Within GGA-PBEsol, GeSi₂N₄ (space group P2₁/m, monoclinic) is found to have a theoretical largest Eg near the Fermi energy of 3.397 eV and a theoretical occupied-unoccupied gap of 3.397 eV. A magnesium dopant on an indium site (Mg_In) in In₂GeSiO₇ (space group Cm, monoclinic) (16.7% Mg doping) was studied in HSE06@PBE, where its theoretical largest Eg near the Fermi energy equals 3.210 eV, its theoretical occupied-unoccupied gap equals 1.056 eV, its total spin moment per cell equals 0.998 μ_B and its largest on-site spin moment equals 0.180 μ_B. Within GGA-PBE, a neutral vacancy on the magnesium sublattice (V_Mg) in magnesium tin lead oxide (Mg₄SnPbO₈) (space group F4̄3m, cubic) (28 atoms/cell) is found to have a theoretical largest Eg near the Fermi energy of 0.471 eV and a theoretical occupied-unoccupied gap of 0.000 eV. A gallium dopant on a magnesium site (Ga_Mg) in MgSiO₃ (magnesium metasilicate) (space group C2/m, monoclinic) (site fraction 1/6) was studied in GGA-PBE, where its theoretical largest Eg near the Fermi energy equals 2.578 eV and its theoretical occupied-unoccupied gap equals 0.000 eV. Experimentally, undoped MgSiO3 (enstatite, Pbca) has a band gap of 8.8 eV (300 K, normal-incidence specular reflectance). Within PBE0, a neutral vacancy on the sulfur sublattice (V_S) (site 3 of 4) in hafnium tin sulfide (HfSnS₄) (space group P3m1, trigonal) (24 atoms/cell) (remark: doubtful: the moment doesn't fit the electron count, so bands are partly filled on this k-mesh) is found to have a theoretical largest Eg near the Fermi energy of 1.098 eV, a theoretical occupied-unoccupied gap of 0.000 eV, a total spin moment per cell of 1.5 μ_B and a largest on-site spin moment of 0.185 μ_B. Cd₆Se₅Te (space group P3m1, trigonal) was studied in HSE, where its theoretical largest Eg near the Fermi energy equals 0.893 eV and its theoretical occupied-unoccupied gap equals 0.893 eV. hexagonal lanthanum chloride was studied in HSE, where its theoretical largest Eg near the Fermi energy equals 5.697 eV and its theoretical occupied-unoccupied gap equals 5.697 eV. When it is measured, the band gap is 7.0 eV. Within HSE, a titanium dopant on a niobium site (Ti_Nb) in Ba₃MgNb₂O₉ (barium magnesium niobate) (space group P3̄m1, trigonal) (25% Ti doping) (remark: doubtful: the cells may be in different spin or electronic states, so their differences needn't come from the stated change) is found to have a theoretical largest Eg near the Fermi energy of 3.863 eV, a total spin moment per cell of 1 μ_B and a largest on-site spin moment of 0.164 μ_B. Within HSE06@PBE, a sulfur dopant on a selenium site (S_Se) (site 1 of 4) in indium gallium selenide (In₃GaSe₄) (space group P3m1, trigonal) (site fraction 1/16) is found to have a theoretical largest Eg near the Fermi energy of 0.906 eV and a theoretical occupied-unoccupied gap of 0.906 eV. A nitrogen dopant on an oxygen site (N_O) in wurtzite magnesium oxide (2.78% N doping) was studied in HSE (remark: doubtful), where its theoretical largest Eg near the Fermi energy equals 2.614 eV. In experiments on undoped MgO (Fm-3m), the band gap is 7.8 eV. A neutral vacancy on the arsenic sublattice (V_As) (site 2 of 2) in Al₄PAs₃ (space group Amm2, orthorhombic) (32 atoms/cell) was studied in HSE, where its theoretical largest Eg near the Fermi energy equals 0.933 eV, its theoretical occupied-unoccupied gap equals 0.238 eV, its total spin moment per cell equals 1 μ_B and its largest on-site spin moment equals 0.073 μ_B. Al substituting for Zn (site 1 of 2) in Zn2SnSiN4 (space group Pc) (25% Al) was studied in BLYP, where its theoretical largest Eg near the Fermi energy equals 1.583 eV and its theoretical occupied-unoccupied gap equals 0.000 eV. Within r2SCAN+rVV10, a neutral O vacancy (site 2 of 4) in CsInMoWO8 (space group P3m1) (36-atom cell) is found to have a theoretical largest Eg near the Fermi energy of 2.911 eV and a theoretical occupied-unoccupied gap of 1.634 eV. Within HSE03, a freestanding sheet of Bi₂Sb₂Se₃Te₃ is found to have a theoretical largest Eg near the Fermi energy of 1.148 eV and a theoretical occupied-unoccupied gap of 1.148 eV. Within GGA-PBE, MgZnGeO₄ (space group C2/m, monoclinic) is found to have a theoretical largest Eg near the Fermi energy of 2.173 eV and a theoretical occupied-unoccupied gap of 2.173 eV. Within GGA-PBEsol, Bi₂Se₃ (bismuth selenide) (space group Pnma, orthorhombic) is found to have a theoretical largest Eg near the Fermi energy of 0.806 eV and a theoretical occupied-unoccupied gap of 0.806 eV. When Bi2Se3 (tetradymite, R-3m) is measured, the band gap is 0.27 eV (298 K). Within AM05, a neutral Cu interstitial in CsAuSe (space group Cmcm) (24-atom cell) is found to have a theoretical largest Eg near the Fermi energy of 1.528 eV and a theoretical occupied-unoccupied gap of 0.000 eV. Within PBEsol0, a neutral Zr vacancy in HfTiZr2O8 (space group C222) (36-atom cell) is found to have a theoretical largest Eg near the Fermi energy of 1.928 eV, a theoretical occupied-unoccupied gap of 1.221 eV, a total spin moment per cell of 4 μ_B and a largest on-site spin moment of 0.918 μ_B. Within GGA-PBEsol, an arsenic dopant on a sulfur site (As_S) in a sheet of Cu₂WS₄ (copper tungsten sulfide) (12.5% As doping) is found to have a theoretical largest Eg near the Fermi energy of 1.059 eV and a theoretical occupied-unoccupied gap of 0.093 eV. Within r²SCAN, a neutral vacancy on the fluorine sublattice (V_F) in calcium lead fluoride (Ca₃PbF₈) (space group Pm3̄m, cubic) (24 atoms/cell) is found to have a theoretical largest Eg near the Fermi energy of 3.607 eV and a theoretical occupied-unoccupied gap of 1.092 eV. The neutral lithium interstitial (Liᵢ) in MnO (manganese(II) oxide) (space group R3̄m, rhombohedral) (28 atoms/cell) was studied in HSEsol (remark: doubtful: the moment doesn't fit the electron count, so bands are partly filled on this k-mesh), where its theoretical largest Eg near the Fermi energy equals 2.483 eV, its theoretical occupied-unoccupied gap equals 0.000 eV, its total spin moment per cell equals 0.750 μ_B and its largest on-site spin moment equals 4.506 μ_B. Measurements on undoped MnO (manganosite, Fm-3m) find a band gap of 3.6 eV. A niobium dopant on a tantalum site (Nb_Ta) (site 1 of 2) in lanthanum yttrium tantalum oxide (LaYTa₂O₈) (space group P2, monoclinic) (site fraction 1/4) was studied in HSE06@PBE, where its theoretical largest Eg near the Fermi energy equals 5.667 eV and its theoretical occupied-unoccupied gap equals 5.667 eV. half-Heusler ScAuSn (space group F4̄3m, cubic) was studied in r²SCAN, where its theoretical largest Eg near the Fermi energy equals 0.230 eV and its theoretical occupied-unoccupied gap equals 0.230 eV. Within mBJ, cadmium zinc sulfide (Cd₃ZnS₄) (space group P4̄3m, cubic) is found to have a theoretical largest Eg near the Fermi energy of 2.784 eV and a theoretical occupied-unoccupied gap of 2.784 eV. C substituting for N (site 2 of 2) in a sheet of ScNbN2Br2 (25% C) was studied in GGA-PBEsol (remark: doubtful: the moment doesn't fit the electron count, so bands are partly filled on this k-mesh), where its theoretical largest Eg near the Fermi energy equals 0.346 eV and its theoretical occupied-unoccupied gap equals 0.000 eV. Within PBE0@PBE, a neutral vacancy on the sulfur sublattice (V_S) (site 5 of 6) in beryllium cadmium zinc sulfide (BeCd₃Zn₂S₆) (space group P3m1, trigonal) (36 atoms/cell) is found to have a theoretical largest Eg near the Fermi energy of 2.857 eV and a theoretical occupied-unoccupied gap of 2.857 eV. A neutral vacancy on the hafnium sublattice (V_Hf) in HfO₂ (hafnium oxide) (space group Pca2₁, orthorhombic) (24 atoms/cell) was studied in PBE0 (remark: doubtful), where its theoretical largest Eg near the Fermi energy equals 3.459 eV, its theoretical occupied-unoccupied gap equals 0.000 eV, its total spin moment per cell equals 2 μ_B and its largest on-site spin moment equals 0.691 μ_B. As measured, undoped HfO2 (amorphous) has a band gap of 5.7 eV (electron energy loss spectroscopy). Within PBE0, Al₅P₂As₃ (space group Imm2, orthorhombic) is found to have a theoretical largest Eg near the Fermi energy of 2.806 eV and a theoretical occupied-unoccupied gap of 2.806 eV. A neutral O vacancy (site 3 of 5) in TaNbO5 (space group Pm) (28-atom cell) was studied in HSE06@PBE, where its theoretical largest Eg near the Fermi energy equals 2.566 eV and its theoretical occupied-unoccupied gap equals 1.128 eV. A neutral Te vacancy (next to 3 Ge) in a sheet of GeSb2Te4 (28-atom cell) was studied in BLYP, where its theoretical largest Eg near the Fermi energy equals 0.598 eV and its theoretical occupied-unoccupied gap equals 0.000 eV. A nitrogen dopant on an oxygen site (N_O) in rutile tin dioxide (space group P4₂/mnm, tetragonal) (12.5% N-doped, under +3% (001) epitaxial strain) was studied in DFT-LDA, where its theoretical largest Eg near the Fermi energy equals 0.391 eV and its theoretical occupied-unoccupied gap equals 0.391 eV. In the lab, undoped SnO2 (P42/mnm) shows a band gap of 3.6 eV (bulk). Cd substituting for Ga in InGaP2 (space group P3m1) (1 in 9) was studied in SCAN, where its theoretical largest Eg near the Fermi energy equals 1.103 eV and its theoretical occupied-unoccupied gap equals 0.000 eV. Experiment gives InGaP2 (phase not stated) a band gap of 1.83 eV (p-type).